Computed values

formula; space group; case; method; remark; result; experimental value
CaPd2P2; I4/mmm; -; GGA-PBEsol; -; electronic density of states near the Fermi level (within about 0.2 eV) 0.360 states/eV per atom; -
ZrTaNb₂N₄; P3m1, no. 156; +2.4% biaxial strain in the (0001) plane; DFT-LDA; -; theoretical bandgap energy 0.00 eV; -
MgZnAl₄O₈; F-43m, no. 216; -; DFT-LDA; -; theoretical Eg (direct) 4.387 eV; -
zinc-blende HfC; -; at 12 GPa; GGA-PBEsol; -; "lattice constant a 4.888 Å; theoretical density 10.83 g/cm³; mean nearest-neighbour distance 2.117 Å; smallest first-neighbour distance of hafnium 2.117 Å; largest Hf–ligand distance in the first coordination shell 2.117 Å; volumetric strain -6.282 %"; HfC (rock salt, Fm-3m) at ambient pressure: density = 12.67 g/cm³ (theoretical density)
Ca₂TiMoO₆; Fm-3m, no. 225; -; r²SCAN; -; electronic density of states near the Fermi level (within about 0.2 eV) 0.334 states/eV per atom; -
Cu₂TlTe₂; I4/mmm, no. 139; -; GGA-PBE; -; theoretical bandgap energy 0.00 eV; -
HfTi3NbN5; R3m; -; SevenNet-l3i5 (machine-learned potential); -; formation energy -1.59 eV atom⁻¹; -
VPt₂Si₃; Pmc2₁, no. 26; -2.4% biaxial strain in the (001) plane; TPSS; -; theoretical bandgap energy 0.00 eV; -
In2Ga5AlN8; Cm; +3% biaxial strain in the (100) plane; GFN1-xTB (tight binding); -; cell volume per atom 14.4 A^3/atom; -
Ba₂AlTaO₆; P4/mmm, no. 123; -; GGA-PBE; -; "modulus of rigidity (Hill average) 104.7 GPa; Hill Young's modulus EH 256.6 GPa; elastic tensor component C11 308.9 GPa; elastic tensor component C12 99.82 GPa; elastic tensor component C13 99.27 GPa"; -
cubic BaSnO₃; Pm-3m, no. 221; +1% uniaxial strain along [001]; GLLB-SC; -; conduction-band effective mass 0.22 m0; BaSnO3 (cubic perovskite, Pm-3m): electron mass = 0.19 m_e (doped, film, 300 K, FTIR free carrier absorption with Hall carrier concentration)
Zn3CdSnSiO8; R3m; -; MACE-MPA-0 (machine-learned potential); without LO-TO splitting; maximum zone-center phonon frequency (no LO-TO splitting) 722 1/cm; -
alpha-SnO; P4/nmm, no. 129; -; optB88-vdW; -; K0 36 GPa; bulk modulus = 35 GPa (powder, energy-dispersive X-ray diffraction under pressure)
Ge5SiN8; R-3m; +2.25% biaxial strain in the (11-20) plane; GGA-PBE; -; "lattice constant a 5.914 Å; cell parameter along the c axis 14.57 Å; theoretical density 5.769 g/cm³; mean nearest-neighbour distance 1.956 Å; smallest first-neighbour distance of silicon 1.952 Å; largest Si–ligand distance in the first coordination shell 1.968 Å"; -
LiBaB3S6; Cc; +1% biaxial strain in the (001) plane; GGA-PBE; doubtful; conduction-band effective mass 1.57 m0; -
GaTe; -; sheet; GGA-PBEsol; -; minimum optical phonon frequency ω_min at the Γ point (imaginary modes negative) 43.27 1/cm; -